With PBE0@PBE, we obtain for the (10-10) facet of Ga5AlN6 (P31m) (9.6 Å thin film) an EA of 3.29 eV. With r2SCAN meta-GGA, we obtain for tin incorporated on the antimony sublattice (SnSb) in a sheet of MnSb2F12 (with 25% tin) (remark: doubtful) an ionization potential (IP) of 9.10 eV. Calculations on the (110) facet of CsTlClI (P4mm) (3.4 Å thin film) with r²SCAN+D3(BJ) (remark: doubtful: it includes the strain energy of another functional's geometry) yield a surface energy of 0.15 J m⁻². With DFT (PBEsol), we obtain for LaNdZr2O7 (Imma) a magnetic moment per atom of 0.27 μB per atom. With rSCAN, we obtain for MnS (manganese sulfide) (R-3m) a largest local spin magnetic moment μ_spin of 4.220 μB. In the lab, MnS (α, Fm-3m) shows an ordered moment of 5 μB (for Mn, low temperature, neutron diffraction). Calculations on a neutral sulfur monovacancy (VS) (site 2 of 4) in TlInP2S7 (C2) (33-atom host supercell) with DFT (PBE) yield a largest displacement magnitude among host-lattice atoms of 1.061 Å. Calculations on the (001) facet of powellite (calcium molybdate) (8.5 Å thin film) with DFT (PBEsol) yield an EA of 4.10 eV. Calculations on VO2 (vanadium dioxide) (I41/amd) with DFT-LDA yield an average volume per atom of 10.3 Å3/atom. When VO2 (P21/c) is measured, the volume is 9.79 Å³/atom (diffraction). Calculations on Li4ZrTiO6 (C2) with DFT (PBEsol) yield a mass density of 3.937 g/cm3, an average nearest-neighbour interatomic distance of 2.006 Å, a cell parameter a of 5.224 Å, a lattice parameter b of 8.805 Å, a c lattice constant of 5.186 Å and an interaxial angle β in the conventional cell of 111.6 degrees. Calculations on the (101) facet of CuAu-type NiPt (8.7 Å thin film) with DFT (PBE) yield an average nearest-neighbour interatomic distance of 2.621 Å, a slab thickness between the outermost nuclei of 6.495 Å and a shortest nearest-neighbor distance of 2.614 Å. Calculations on Ba2SO5 (C2/m) with PW91 yield an electron effective mass of 0.47 m_e. With DFT (PBE), we obtain for CdHgZn6Se8 (Cm) a theoretical energy band gap of 0.42 eV.